DFT results

* NiAs-type NbS, +1% uniaxial strain along [1-100]: HSE06 mean atomic volume 15.3 Å^3/atom [expt.: unstrained NbS (P63/mmc): volume = 15.42 Å³/atom (diffraction)]
* CuAg2VTe4 (P-42m): GGA-PBEsol mean atomic volume 28.4 Å^3/atom
* SnSi7 (Cm), +1.6% biaxial strain in the (001) plane: GFN1-xTB (tight binding) mean atomic volume 23.4 Å^3/atom
* Zn3SiAl (P6_3mc): SG4 mean atomic volume 14.8 Å^3/atom
* chalcopyrite AgAlS2 (I-42d), +2.4% biaxial strain in the (001) plane: PBEsol+D3(BJ) mean atomic volume 20.5 Å^3/atom [expt.: unstrained AgAlS2 (I-42d): volume = 20.80 Å³/atom (diffraction)]
* AlZnAgSc (F-43m), +3% biaxial strain in the (001) plane: HSE06 mean atomic volume 17.6 Å^3/atom
* LiScS2 (R3m): GGA-PBEsol mean atomic volume 19.3 Å^3/atom
* Al3GaP3N (Pmm2): GGA-PBEsol mean atomic volume 17.3 Å^3/atom
* K2SeO3 (P-3m1): OFR2 mean atomic volume 18.8 Å^3/atom
* SrPtWO6 (P312): HSE06 mean atomic volume 14.1 Å^3/atom
* Cu2CrGaO4 (C2/m): r²SCAN mean atomic volume 10.9 Å^3/atom
* AuNaBaF6 (C2): GGA-PBEsol mean atomic volume 17.3 Å^3/atom
* Sb3Se2 (R-3m), -2.4% biaxial strain in the (0001) plane: GGA-PBEsol mean atomic volume 26.4 Å^3/atom
* NbSc2LiO6 (R3), +3% biaxial strain in the (0001) plane: GGA-PBEsol mean atomic volume 11.9 Å^3/atom
* AgZn2AlTe4 (I-42m), at 1.5 GPa: HSEsol mean atomic volume 28.1 Å^3/atom
* Cs2AgTlCl6 (Fm-3m): GAM mean atomic volume 32.1 Å^3/atom